GGA-PBEsol gives Pb$_2$ZrTiO$_6$ (#160) ((0001) in-plane biaxial strain of +1.6%, no out-of-plane cell relaxation) a mean distance to the nearest neighbour of 2.060 Å, a shortest distance from O to its first shell of neighbours of 1.898 Å and a longest distance from O to its first shell of neighbours of 2.103 Å. r2SCAN meta-GGA gives YPd$_3$Ge (#99) (+3% equibiaxial strain in (001)) a volume of 18.7 Å³ per atom. LAK gives LaYO$_3$ (#156) (remark: doubtful: it includes the strain energy of another functional's geometry) a formation energy of -3.81 eV per atom. GFN1-xTB (tight binding) predicts that InGa5N6 (Cm) has a volume of 13.6 Å³ per atom. r2SCAN meta-GGA predicts that Mg$_2$YCAs (#99) has a density of 3.985 g/cm³, a mean distance to the nearest neighbour of 2.326 Å, a lattice constant a of 4.215 Å, a lattice constant c of 5.264 Å and a mean distance from the As site to its 8 nearest neighbours of 2.965 Å. GGA-PBE predicts that LuYIn$_4$Ga$_2$ (#25) (+3% equibiaxial strain in (001)) has a density of states within about 0.2 eV of the Fermi level of 0.423 states/eV per atom. r²SCAN+D4 predicts that ordered In$_{0.75}$Al$_{0.25}$N (#6) ((100) in-plane biaxial strain of +1.5%, no out-of-plane cell relaxation) has a hole mass (harmonic mean over directions) of 0.255 m_e. rSCAN predicts that HfSnSe4 (P-4m2) has a computed band gap of 0.00 eV. GGA-PBEsol predicts that Ba$_2$GeTe$_3$ (#164) has a formation energy of -1.14 eV per atom. DFT-LDA predicts that antiperovskite CdCNi3 (Pm-3m) has a volume of 10.8 Å³ per atom. PET-MAD-S 1.6 (machine-learned potential) predicts that Sn$_4$S$_4$SeTe$_3$ (#160) has a shear modulus (Hill average) of 16.49 GPa, a Young's modulus (Hill average) of 43.19 GPa, an elastic constant C11 of 61.98 GPa, an elastic constant C12 of 30.60 GPa, an elastic constant C13 of 23.64 GPa and an elastic constant C33 of 60.88 GPa. GGA-PBEsol predicts that TlInSeTe (#46) (remark: doubtful: the gap is so narrow that the bands may be inverted) has a hole mass (harmonic mean over directions) of 0.314 m_e. r2SCAN meta-GGA gives rock-salt ScS (Fm-3m) a density of states within about 0.2 eV of the Fermi level of 0.519 states/eV per atom and a mean Fermi velocity of 7.458 10⁵ m/s. GGA-PBEsol predicts that Mn2Ni4CdGa (R-3m) has a volume of 12.4 Å³ per atom. GGA-PBEsol predicts that La2ScIn9 (P-3m1) has a lattice constant a of 6.547 Å, a lattice constant c of 8.004 Å, a density of 7.580 g/cm³ and a mean distance to the nearest neighbour of 3.194 Å. MACE-MPA-0 (machine-learned potential) predicts that Ge$_3$Sb$_4$ (#159) has a volume of 31.5 Å³ per atom. PET-OMAD-S (machine-learned potential) gives GaAlNSb (#25) a formation energy of -0.18 eV per atom. LAK gives Ir4AlGa3 (Im-3m) (remark: doubtful) a density of states within about 0.2 eV of the Fermi level of 0.315 states/eV per atom. GGA-PBEsol gives a sheet of Sb2S3 (-2% uniaxial strain in its plane, at right angles to a shortest lattice vector) an energy relative to the unstrained cell of 0.897 meV/atom and a uniaxial stress, positive in tension of -0.205 N/m. DFT-LDA predicts that SnCuO2 (P4mm) (at 4 GPa) has a density of states within about 0.2 eV of the Fermi level of 0.530 states/eV per atom and a mean Fermi velocity of 3.350 10⁵ m/s. DFT-LDA predicts that KAgO (#194) (remark: doubtful: it includes the strain energy of another functional's geometry) has a formation energy of -0.72 eV per atom. DFT-LDA predicts that GeBi2Sb2Te7 (P-3m1) has a bulk modulus of 44 GPa. r2SCAN meta-GGA predicts that Sr2PdO3 (Immm) (+3.6% biaxial strain in the (001) plane, other dimensions held) has a lowest optical phonon at the zone centre (negative if imaginary) of 15.03 cm⁻¹. MACE-MPA-0 (machine-learned potential) predicts that ordered Al$_{0.5}$In$_{1.5}$O$_3$ (#146) has a bulk modulus of 165 GPa. GGA-PBEsol predicts that PbSrHfTiO$_6$ (#25) has a density of 7.790 g/cm³, a mean distance to the nearest neighbour of 2.055 Å, a lattice constant a of 5.616 Å, a lattice constant b of 5.639 Å, a lattice constant c of 4.154 Å and a mean distance from the Pb site to its 12 nearest neighbours of 2.892 Å. r2SCAN meta-GGA predicts that C11b Cr$_2$Al (#139) has a lattice constant a of 2.920 Å, a lattice constant c of 8.642 Å, a density of 5.903 g/cm³ and a mean distance to the nearest neighbour of 2.436 Å. In experiments on it, a = 3, c = 8.65 Å (tetragonal MoSi2 type, 298 K, powder neutron diffraction) and the density is 5.633 g/cm³ (X-ray). GGA-PBEsol predicts that TaNbC (#156) (-1.5% equibiaxial strain in (11$\bar{2}$0)) has a computed band gap of 0.00 eV. PBE+D3(BJ) gives Ca$_2$CdSnF$_8$ (#99) a hole mass (harmonic mean over directions) of 3.203 m_e. SevenNet-l3i5 (machine-learned potential) gives Sc$_2$GaAlO$_6$ (#146) a bulk modulus of 176 GPa. PBE+D3(BJ) gives BiSb$_3$Se$_4$Te$_2$ (#6) a volume of 28.4 Å³ per atom. DFT-LDA gives hexagonal close-packed Ni (remark: doubtful: it includes the strain energy of another functional's geometry) an energy relative to the fcc structure of 24.45 meV/atom. r2SCAN meta-GGA predicts that Pb$_2$SnTiO$_6$ (#25) has a computed smallest direct gap of 2.715 eV.